{"formula": "LiNO3", "sg": "R-3c", "case": "+0.5% axial strain in the [11-20] direction", "experiment": "unstrained LiNO3 (R-3c): highest zone-centre phonon = 1385 cm⁻¹ (single crystal, polarized Raman spectroscopy)", "xc": "GGA-PBEsol", "remark": "without LO-TO splitting", "highest phonon wavenumber at q = 0 (without LO–TO splitting) [1/cm]": 1410}
{"formula": "NiCoSi4", "sg": "R-3m", "xc": "GGA-PBE", "cell length a [Å]": 3.805, "c lattice constant [Å]": 18.67, "ρ [g/cm3]": 4.894, "average nearest-neighbour interatomic distance [Å]": 2.311}
{"formula": "GaAl5Sb3As3", "sg": "Pm", "case": "+0.5% uniaxial strain along [001]", "xc": "GGA-PBEsol", "volume [Å³/atom]": 26}
{"formula": "hcp Mo", "experiment": "Mo (Im-3m): density = 10.22 g/cm³ (at STP)", "xc": "r2SCAN meta-GGA", "ρ [g/cm3]": 9.944, "average nearest-neighbour interatomic distance [Å]": 2.742, "cell length a [Å]": 2.742, "c lattice constant [Å]": 4.923, "min. NN distance for Mo [Å]": 2.742}